{"compound": "AlFe4VSi2", "space_group": "R3m, no. 160", "system": "R3m configuration, 50% heteroatomic pairs", "method": "vdW-DF2", "remark": "doubtful: it includes the strain energy of another functional's geometry", "ΔE relative to the R-3m ordered structure (100% unlike pairs) [meV/atom]": 29.96}
{"compound": "PdSrP", "space_group": "P63/mmc, no. 194", "method": "r²SCAN", "K0 [GPa]": 81}
{"compound": "Pd2Co9Fe", "space_group": "P3m1, no. 156", "system": "with the lattice vectors of FeCo9Ni2", "method": "GGA-PBEsol", "nearest-neighbor distance averaged over all atoms [Å]": 2.390, "mean Pd-site bond distance (CN = 12) [Å]": 2.520}
{"compound": "C6H6N4O2", "space_group": "P-1", "system": "-1.5% biaxial strain in the (001) plane", "method": "rVV10", "atomic volume [A^3/atom]": 9, "experimental value": "unstrained C6H6N4O2 (P-1): volume = 9.31 Å³/atom (153 K, diffraction)"}
{"compound": "In3Al2NSb4", "space_group": "C2", "method": "DFT-LDA", "remark": "doubtful: the gap is so narrow that the bands may be crossed or inverted", "computed lowest direct bandgap [eV]": 0.426}
{"compound": "AlAgMgSe3", "space_group": "Cc, no. 9", "method": "rev-vdW-DF2", "remark": "doubtful: it includes the strain energy of another functional's geometry", "ΔE relative to the Cm ordered structure (71% unlike pairs) [meV/atom]": -8.384}
{"compound": "AlBaBO3F2", "space_group": "P63/m, no. 176", "method": "PET-OMAD-S (machine-learned potential)", "atomic volume [A^3/atom]": 12, "experimental value": "volume = 12.12 Å³/atom (diffraction)"}
{"compound": "Sc3AsSeS", "space_group": "Imm2, no. 44", "system": "biaxial ε∥ = -1%, (001) plane", "method": "HSE12s", "density of states N(E) averaged over approximately EF ± 0.2 eV [states/eV per atom]": 0.356}
{"compound": "GaIr", "space_group": "Pnma, no. 62", "method": "r²SCAN", "density of states N(E) averaged over approximately EF ± 0.2 eV [states/eV per atom]": 0.466}
{"compound": "Bi4CaSrBa2Li4", "space_group": "C2/m, no. 12", "method": "GGA-PBEsol", "atomic volume [A^3/atom]": 29}
{"compound": "AuZnNi8Lu2", "space_group": "P-4m2, no. 115", "method": "r²SCAN", "ΔEf [eV per atom]": -0.4}
{"compound": "Dy4SiSe3", "space_group": "I4/mmm, no. 139", "method": "GGA-PBEsol", "remark": "doubtful: the run may have ended in a false, metastable or unconverged electronic or spin state", "magnetic moment [μ_B/atom]": 2.3}
{"compound": "SnCuAu2", "space_group": "R3m, no. 160", "method": "HSE", "density of states N(E) averaged over approximately EF ± 0.2 eV [states/eV per atom]": 0.268, "average Fermi velocity [10⁵ m/s]": 12.10}
{"compound": "HgZnMg4As4", "space_group": "P3m1, no. 156", "system": "-4.5% [0001] uniaxial strain, lateral dimensions fixed", "method": "GGA-PBEsol", "remark": "doubtful: the gap is so narrow that the bands may be crossed or inverted", "computed band gap [eV]": 0.1}
{"compound": "LaAg2NaP2", "space_group": "P-3m1, no. 164", "method": "PET-OMAD-S (machine-learned potential)", "atomic volume [A^3/atom]": 21}
{"compound": "BiAgTe2", "space_group": "R3m, no. 160", "method": "PET-MAD-S 1.6 (machine-learned potential)", "lowest zone-centre optic mode frequency (negative when imaginary) [1/cm]": 11.29}